DFT results

r2SCAN meta-GGA gives Se substituting for Cl in KCuFCl2 [I4/mcm] (1 in 12) a unit-cell edge length a of 7.109 angstrom, a lattice constant c of 7.871 angstrom, an average nearest-neighbor distance at the doped site of 2.345 angstrom and a change in cell volume per atom of 0.239 %.
DFT (PBEsol) predicts that Al2EuGe2 [No. 164] has a unit-cell edge length a of 4.208 angstrom and a lattice constant c of 6.969 angstrom. When Al2EuGe2 (P-3m1) is measured, a = 4.19, c = 7.27 Å (trigonal CaAl2Si2-type, single crystal, 4 K, single-crystal neutron diffraction).
r2SCAN meta-GGA predicts that Pd substituting for Co in ZrCo2BSi [I4mm] (1 in 10) has a unit-cell edge length a of 3.624 angstrom, a lattice constant c of 9.079 angstrom, a mean distance between the dopant and its 4 nearest neighbours of 2.274 angstrom and a change in cell volume per atom of 1.938 %.
r2SCAN meta-GGA predicts that CaP2Pt4 [No. 136] has a unit-cell edge length a of 7.832 angstrom and a lattice constant c of 3.690 angstrom.
r2SCAN meta-GGA gives a Mn_Fe center (site 2 of 5) in Co2Fe5Ni [No. 160] (1 out of 20) a unit-cell edge length a of 4.020 angstrom, a lattice constant c of 19.76 angstrom, a mean distance between the dopant and its 8 nearest neighbours of 2.497 angstrom and a change in cell volume per atom of 0.559 %.
r2SCAN meta-GGA gives Au2GaPdSc4 [No. 166] a unit-cell edge length a of 4.747 angstrom and a lattice constant c of 23.22 angstrom.
DFT (PBEsol) gives a Ni_Fe center in FeNb5 [No. 123] (1 out of 4) a unit-cell edge length a of 3.207 angstrom, a lattice constant c of 9.522 angstrom, a mean distance between the dopant and its 8 nearest neighbours of 2.708 angstrom and a change in cell volume per atom of 0.091 %.
r2SCAN meta-GGA predicts that Ba3Hg10In [No. 12] has a unit-cell edge length a of 16.11 angstrom, a b of 10.02 angstrom and a lattice constant c of 5.272 angstrom.